According to PBE0, Mg3S2Se (space group P3m1) (at 3 GPa) has a calculated minimum vertical band gap of 4.664 eV. At the HSE06@PBE level, GeSi4C7 (space group P-6) (+1.5% shear strain between [11-20] and [1-100]) shows a calculated minimum vertical band gap of 0.778 eV. At the PBEsol level, AuInAg6S4 (space group R-3) shows a calculated minimum vertical band gap of 0.700 eV. According to HSE06, Na3SI (space group R3m) has a calculated minimum vertical band gap of 3.474 eV. According to PBEsol, H2TeO3 (space group P1) has a calculated minimum vertical band gap of 3.601 eV. According to PBE, AlB4N5 (space group R3m) ((10-10)-plane biaxial strain: +2%, cell clamped out of plane) has a calculated minimum vertical band gap of 3.787 eV. At the GFN1-xTB (tight binding) level, W2SSe3 (space group P-6m2) (uniaxially strained by -3% along [11-20]) shows a calculated minimum vertical band gap of 1.324 eV. Experiment gives CrSi2 (P6222) a smallest direct gap of 0.67 eV (optical absorption). According to PBEsol, hexagonal chromium disilicide has a calculated minimum vertical band gap of 0.525 eV. At the HSE06@PBE level, GeSi5 (space group I-4m2) (under biaxial strain of -1.5% in the (001) plane) shows a calculated minimum vertical band gap of 1.270 eV. At the PBE0 level, titanium orthosilicate (space group P-3m1) shows a calculated minimum vertical band gap of 5.504 eV. In experiments on unstrained BaTiO3 (Pm-3m), the band gap is 3.41 eV (thermal gap from high-temperature equilibrium conductivity (above 600 C), conductivity minimum vs PO2). According to r2SCAN, cubic BaTiO3 (space group Pm-3m) (-3% uniaxial strain along [111]) has a calculated minimum vertical band gap of 2.066 eV. At the r2SCAN level, ZrAl2SrO6 (space group P4/mmm) (2 GPa) shows a calculated minimum vertical band gap of 2.748 eV. At the GW (G0W0 from PBE) level, lithium niobite (LiNbO2) (under biaxial strain of +1% in the (0001) plane) shows a calculated minimum vertical band gap of 2.335 eV. At the HSE06@PBE level, Sn5S3Se7 (space group P3m1) (under biaxial strain of -3% in the (0001) plane) shows a calculated minimum vertical band gap of 1.567 eV. Measurements on RuSi0.5Ge0.5 (alloy, P213) find a band gap of 0.2 eV (electrical transport). At the PBE0@PBE level, Ru2GeSi (space group P21) (remark: doubtful: the k-points may have missed a band edge, or a crossing of bands) shows a calculated minimum vertical band gap of 0.987 eV. At the HSE03 level, NbScLi4N4 (space group P2/m) shows a calculated minimum vertical band gap of 1.714 eV.